Computed values

crystal	symmetry	system	observed	functional	remark	calculated smallest direct gap [eV]
tetragonal SnHf₃O₈	I4̄2m, tetragonal	-	-	r²SCAN+SOC	-	4.545
rhombohedral ordered In₀.₅Ga₀.₅Te	R3m, rhombohedral	-	-	HSEsol	-	0.569
ZnSnAs2	P-4m2	on the lattice of ZnSnP2	unstrained ZnSnAs2 (chalcopyrite, I-42d): band gap = 0.73 eV (at Γ)	optB88-vdW	doubtful: the gap is so narrow that the bands may be crossed or inverted	0.093
rhombohedral ordered ZnSn₀.₅Ge₀.₅O₃	R3, rhombohedral	at 16 GPa	-	HSE06@PBE	-	4.146
Ge5Si3	Cm	-	-	AM05	doubtful: the gap is so narrow that the bands may be crossed or inverted	0.106
rhombohedral ordered Mg₀.₅Hg₀.₅S	R3m, rhombohedral	-3.6% biaxial strain in the (0001) plane	-	GW (G0W0 from PBEsol)	-	1.543
tetragonal MgGeO₂	P4/nmm, tetragonal	-	-	DFT (LDA)	-	2.110
HfS₂	-	isolated sheet, on the lattice of PtS2	-	HSE06@PBE	-	3.122
rhombohedral CdPbSe₂	R3̄m, rhombohedral	+1.5% biaxial strain in the (0001) plane	-	DFT-PBEsol	-	0.415
hexagonal ZrW₃S₄Se₄	P6̄m2, hexagonal	-1.2% biaxial strain in the (0001) plane	-	GFN1-xTB (tight binding)	doubtful: it relaxed to a cell whose proportions differ from the given one's by over 8%	0.446
PbSrHf2O6	P4/mmm	-	-	HSE06@PBE	-	4.685
InAlN2	P3m1	-	Al0.5In0.5N (alloy, wurtzite, P63mc): optical gap = 2.56 eV (film, sputtered on sapphire, degenerate n-type 10^20-10^21 cm-3, Burstein-Moss shifted)	PBE+D3	-	0.894
zinc-blende CdTe	F-43m	-1% uniaxial strain along [111]	unstrained CdTe (F-43m): band gap = 1.51 eV (single crystal, 300 K, optical absorption)	B3LYP	-	1.872
rock salt LiCl	Fm3̄m, cubic	at 3 GPa	LiCl (NaCl structure, Fm-3m) at ambient pressure: band gap = 9.5 eV (approximate value)	DFT-HSE06	-	8.220
2H-AlAgO₂	-	+4.5% biaxial strain in the (0001) plane, other dimensions held	-	PBE0@PBE	-	4.855
orthorhombic InSc₂N₃	Immm, orthorhombic	+2.25% shear strain between [100] and [010]	-	DFT-HSE06	-	2.877
orthorhombic Zr₂LaRbO₆	Amm2, orthorhombic	-	-	DFT-PBE	-	3.528
orthorhombic ordered Ba₀.₅Sr₀.₅TiO₃	Amm2, orthorhombic	-1.2% biaxial strain in the (001) plane	Ba0.5Sr0.5TiO3 (alloy, Pm-3m): smallest direct gap = 3.96 eV (film, optical transmittance)	DFT-PBE	-	2.334
cubic TiO₂	Fd3̄m, cubic	+0.75% biaxial strain in the (001) plane	unstrained TiO2 (anatase, I41/amd): smallest direct gap = 3.98 eV (experiment quoted from earlier work)	DFT-HSE06	-	4.994
orthorhombic Hf₃SiO₈	Immm, orthorhombic	-0.8% uniaxial strain along [010]	-	mBJ	-	4.675
PbGe2Te3	P-3m1	+0.5% biaxial strain in the (0001) plane	-	DFT-PBE	-	0.606
trigonal ordered WS₁.₇₅Se₀.₂₅	P3m1, trigonal	-	-	rev-vdW-DF2	-	1.339
monoclinic ordered Mg₀.₇₅Cd₀.₂₅F₂	C2/m, monoclinic	-	-	WC	-	5.095
rhombohedral BiSb₃Se₃Te₃	R3m, rhombohedral	-	-	PBE+D3(BJ)	doubtful: the gap is so narrow that the bands may be crossed or inverted	0.133
monoclinic TaAlO₄	C2/m, monoclinic	-3.6% biaxial strain in the (001) plane	-	DFT-PBE	-	4.644
cubic Zr₃PbO₄F₆	Fm3̄m, cubic	at 16 GPa	-	vdW-DF-cx	-	3.320
Ge2SbInS5	P3m1	-	-	HSE06@PBE	-	1.207
cubic TaLaBa₂O₆	Fm3̄m, cubic	-	-	HSE06@PBE	-	5.260
cubic ordered Cd₀.₇₅Zn₀.₂₅S	P4̄3m, cubic	+4.5% shear strain between [001] and [110]	-	HSE06@PBE	-	2.210
tetragonal CdLi₆O₄	P4₂/nmc, tetragonal	on the lattice of Li6ZnO4	-	DFT-HSE06	-	4.755
tetragonal PbZrBa₂O₆	P4/mmm, tetragonal	+3% uniaxial strain along [001], other dimensions held	-	PBE0@PBE	-	2.463
orthorhombic WHfO₅	Pmn2₁, orthorhombic	-	-	DFT (LDA)	-	1.047